Computed values

[DFT (PBE)] B₅N₂As₃ (Imm2): atomic volume = 10.4 Å^3/atom
[DFT (PBE)] spinel Sn3N4 (Fd-3m): atomic volume = 13.6 Å^3/atom
[PET-OMAD-S (machine-learned potential)] SnSi2 (P3m1): atomic volume = 24.5 Å^3/atom
[RPBE] anti-K2NiF4-type Sr₄Sb₂O: atomic volume = 31.9 Å^3/atom
[DFT (PBEsol)] Cu2ZnGeSe4 (I-4), -2% uniaxial strain along [110]: atomic volume = 21.3 Å^3/atom; vs observed: unstrained Cu2ZnGeSe4 (I-42m): volume 21.73 Å³/atom (diffraction)
[SevenNet-l3i5 (machine-learned potential)] YScAl₂N₄ (Pmm2): atomic volume = 10.9 Å^3/atom
[rigid-ion Morse (force field)] Sr₂ZrTiO₆ (Pmm2), external pressure of 4 GPa (remark: doubtful): atomic volume = 13.0 Å^3/atom
[DFT (PBE)] Sm₃Co₂Si₃ (Cmcm): atomic volume = 19.3 Å^3/atom
[DFT (PBE)] CSi₃ (P3m1): atomic volume = 14.8 Å^3/atom
[vdW-DF-cx] MgCoO₂ (P3m1) (remark: not the ground state): atomic volume = 11.8 Å^3/atom
[DFT (PBE)] NaLiTa₂O₆ (Fm3̄m): atomic volume = 12.5 Å^3/atom
[SevenNet-l3i5 (machine-learned potential)] GaVO₄ (Cmmm), external pressure of 5 GPa: atomic volume = 10.0 Å^3/atom